## monoclinic germanium monoarsenide (space group C2/m, monoclinic)
LDA results
remark: doubtful: the gap is so narrow that the bands may be inverted
me*: 0.08 m₀
experiment: electron mass 0.18 m_e (single crystal, light holes, 120 K, time-resolved ARPES)

## TiTaCAl (space group R3m)
optB88-vdW results
electronic density of states near the Fermi level (within about 0.2 eV): 0.328 states/eV per atom
average vF: 3.554 10⁵ m/s

## Rh1 Ru2 (001) surface (space group Cmcm, orthorhombic), d_slab = 4.3 Å
r2SCAN results
remark: doubtful: it includes the strain energy of another functional's geometry
surface energy σ: 2.5 J m⁻²

## Ge3SnSi2N8 (space group Pm)
PBE results
calculated E_gap: 2.0 eV

## Cd4 S1 Se1 Te4 Zn2 (space group C2, monoclinic)
Stillinger-Weber (force field) results
Hill shear modulus: 23.33 GPa
VRH-averaged elastic modulus E: 60.76 GPa
highest phonon frequency at q = 0 for the cell used in the calculation: 385.7 cm⁻¹
mixing enthalpy with respect to Imm2 Cd₂ZnSTe₂ and Imm2 Cd₂ZnSeTe₂: -0.108 meV/atom
Voigt-Reuss-Hill Poisson ratio ν_VRH: 0.302
longitudinal sound speed in the polycrystalline material: 3.810 km s⁻¹

## HfZr2TiN4 (space group P4/mmm)
r2SCAN results
electronic density of states near the Fermi level (within about 0.4 eV): 0.385 states/eV per atom

## As1 B2 N1 (space group P3m1, trigonal)
PBE results
average volume per atom: 10 Å3/atom

## Cd2 Mg1 Se1 Te2 (112̄0) surface (space group P3m1, trigonal), d_slab = 6.7 Å
HSE06@PBE results
IP: 5.9 eV

## Fe1 Ni1 Pt2 (space group P4/mmm, tetragonal)
PBEsol results
density: 15.91 g/cm3
mean nearest-neighbour (NN) spacing: 2.631 Å
average bond length from Ni to its 12 closest atoms: 2.652 Å
average bond length from Pt to its 12 closest atoms: 2.652 Å
experiment: density 15.39 g/cm³ (ferronickelplatinum, calculated from X-ray cell)

## S3 Se1 Ta1 W1 (space group P3m1, trigonal), Sb_S (site 3 of 6), 16.7% Sb-doped
LDA (VWN) results
electronic density of states near the Fermi level (within about 0.4 eV): 0.306 states/eV per atom

## In1 Sb1 Se1 Te2 (space group R3m, rhombohedral)
MACE-MPA-0+D3(BJ) (machine-learned potential) results
Hill shear modulus: 13.90 GPa
VRH-averaged elastic modulus E: 36.15 GPa
C11: 61.47 GPa
C12: 30.52 GPa
C13: 20.77 GPa
C33: 29.65 GPa

## zinc(II) sulfide (112̄0) surface (space group R3m, rhombohedral), d_slab = 7.7 Å
PBE results
mean nearest-neighbour (NN) spacing: 2.293 Å
film thickness t from the outermost nuclear positions: 6.086 Å
smallest interatomic separation: 2.265 Å

## C2 Mo1 Ta1 (space group Imm2, orthorhombic)
PET-OMAD-S (machine-learned potential) results
formation energy from the elements: -0.3 eV/atom

## 1T-hafnium disulphide (space group P3̄m1, trigonal)
PBE results
calculated E_gap: 0.8 eV
experiment: band gap 1.96 eV (1T octahedral layered)

## S3 Sb4 Se1 Te2, Sn_Sb (site 3 of 4) in a sheet, 1-in-16 replacement
HSEsol results
remark: doubtful
net spin magnetic moment per cell: 1 Bohr magnetons

## MoB-type tungsten monoboride
SevenNet-0 (machine-learned potential) results
formation energy from the elements: -0.5 eV/atom
experiment: formation enthalpy -63 kJ/mol, or -0.326 eV/atom (α, tetragonal Bg α-MoB-type, 298 K)

## AuBe5-type LuCu₅
WC results
electronic density of states near the Fermi level (within about 0.4 eV): 0.487 states/eV per atom

## Ag3 Pt1 (space group Pm3̄m, cubic)
PBE results
average volume per atom: 17 Å3/atom

## Cu1 Hf2 Si4 Zn1 (space group P4̄m2, tetragonal)
PBEsol results
electronic density of states near the Fermi level (within about 0.4 eV): 0.171 states/eV per atom

## Ga5AlN6 (space group P31m)
PBE results
average volume per atom: 12 Å3/atom

## Ga1 In1 Te2 (112̄0) surface (space group R3̄m, rhombohedral), d_slab = 8.4 Å
SCAN results
remark: doubtful: it includes the strain energy of another functional's geometry
surface energy σ: 0.2 J m⁻²

## GeSi2N4 (space group P21/m)
rSCAN results
calculated E_gap: 4.1 eV

## zirconium sulfocarbide MAX phase, neutral Hᵢ, 32 atoms per supercell, pure elements as reference
AM05 results
remark: doubtful: it includes the strain energy of another functional's geometry
defect formation energy: 1.1 eV

## bismuth oxytelluride (space group C2/m, monoclinic)
PBEsol results
density: 9.648 g/cm3
mean nearest-neighbour (NN) spacing: 2.548 Å
average bond length from Te to its 20 closest atoms: 3.646 Å

## Al5 Ga1 N6 (space group P31m, trigonal)
PBEsol results
average volume per atom: 11 Å3/atom

## In3GaP4 (space group R3m), (11-20) surface, 10.2 Å film
PBE+D3 results
IP: 5.1 eV

## CdZnS2 (space group R3m), (11-20) surface, 6.0 Å film
PBE0@PBE results
IP: 7.1 eV

## molybdenum (111) surface (space group Im3̄m, cubic), d_slab = 3.6 Å
PBEsol results
mean nearest-neighbour (NN) spacing: 2.477 Å
film thickness t from the outermost nuclear positions: 2.305 Å
smallest interatomic separation: 2.305 Å

## Al1 Na1 Si1 (100) surface (space group P4/nmm, tetragonal), d_slab = 8.2 Å
r2SCAN results
IP: 3.4 eV

## Ge1 O8 Sn3 (space group Cmmm, orthorhombic), neutral V_O (site 2 of 3), 24 atoms per supercell, pure elements as reference
PBEsol results
defect formation energy: 3.8 eV

## SnSi3 (space group P3m1), (11-20) surface, 6.1 Å film, hydrogen-capped
LDA results
IP: 5.2 eV

## thortveitite-type indium pyrosilicate
r2SCAN+rVV10 results
calculated maximum gap around the Fermi energy: 3.267 eV
calculated energy gap between occupied and unoccupied states: 3.267 eV